Q: What does r2SCAN meta-GGA give for TaRhPt (P63/mmc)?
A: The density of states within about 0.2 eV of the Fermi level is 0.453 states/eV per atom, the Drude plasma energy (mean over directions) is 2.964 eV, the Drude plasma energy (in the basal plane) is 2.899 eV, the Drude plasma energy (along c) is 3.090 eV, the resistivity times mean free path, ρλ (mean over directions) is 28.28 10⁻¹⁶ Ω m² and the resistivity times mean free path, ρλ (in the basal plane) is 29.43 10⁻¹⁶ Ω m².

Q: What does r2SCAN meta-GGA give for cubic BaSrZnMoO6 (F-43m) (remark: without LO-TO splitting)?
A: The highest zone-center phonon frequency is 807 cm⁻¹.

Q: What does DD-r2SCANH give for tetragonal Li3AgI4 (I-42m)?
A: The calculated smallest direct gap is 5.638 eV.

Q: What does r2SCAN meta-GGA give for SrHfP2O8 (C2/m)?
A: The volume is 13.9 Å³ per atom.

Task: estimate the DFT-LDA result for Y2Sc2Se3S (Pm) (-3% biaxial strain in the (001) plane).
Answer: calculated band gap 0.00 eV

Q: What does PET-MAD-S 1.6+D3(BJ) (machine-learned potential) give for rhombohedral CsRb2LuI6 (R3)?
A: The formation energy is -1.88 eV per atom.

Q: What does r2SCAN meta-GGA give for trigonal Li2Ta2SeS3 (P3m1) (+0.75% uniaxial strain along [1-100])?
A: The volume is 16.3 Å³ per atom.

Task: estimate the r2SCAN meta-GGA result for 2H-copper(I) gallium oxide (P63/mmc).
Answer: volume 10.9 Å³ per atom
In experiments on CuGaO2 (R-3m), the volume is 11.32 Å³/atom (diffraction).

Task: estimate the PET-MAD-S 1.6 (machine-learned potential) result for rhombohedral Ag2CdSnBr6 (R3).
Answer: shear modulus (Hill average) 6.63 GPa, Young's modulus (Hill average) 18.68 GPa, elastic constant C11 44.06 GPa, elastic constant C12 29.33 GPa, elastic constant C13 30.38 GPa and elastic constant C33 41.55 GPa

Q: What does DFT-LDA give for rhombohedral ScCdAlO4 (R3m)?
A: The volume is 11.4 Å³ per atom.

Task: estimate the HSE12s result for orthorhombic NiCd3O4 (Pmmm) (remark: doubtful).
Answer: hole mass (harmonic mean over directions) 0.682 m_e

Task: estimate the r2SCAN meta-GGA result for NaInTe2 (C2).
Answer: mean electron effective mass 0.14 electron masses

Task: estimate the r2SCAN meta-GGA result for rhombohedral InGa2B2Bi5 (R3m) (remark: without LO-TO splitting).
Answer: highest zone-center phonon frequency 463 cm⁻¹

Q: What does SevenNet-0 (machine-learned potential) give for tetragonal ScInAl2N4 (P-4m2) (at 2.5 GPa) (remark: without LO-TO splitting)?
A: The highest zone-center phonon frequency is 714 cm⁻¹.

Q: What does SevenNet-l3i5 (machine-learned potential) give for cubic Ti3TaC (Pm-3m)?
A: The formation energy is -0.28 eV per atom.

Q: What does rev-vdW-DF2 give for wurtzite cadmium(II) oxide?
A: The volume is 16.9 Å³ per atom.
In the lab, CdO (Fm-3m) shows a volume of 12.95 Å³/atom (diffraction).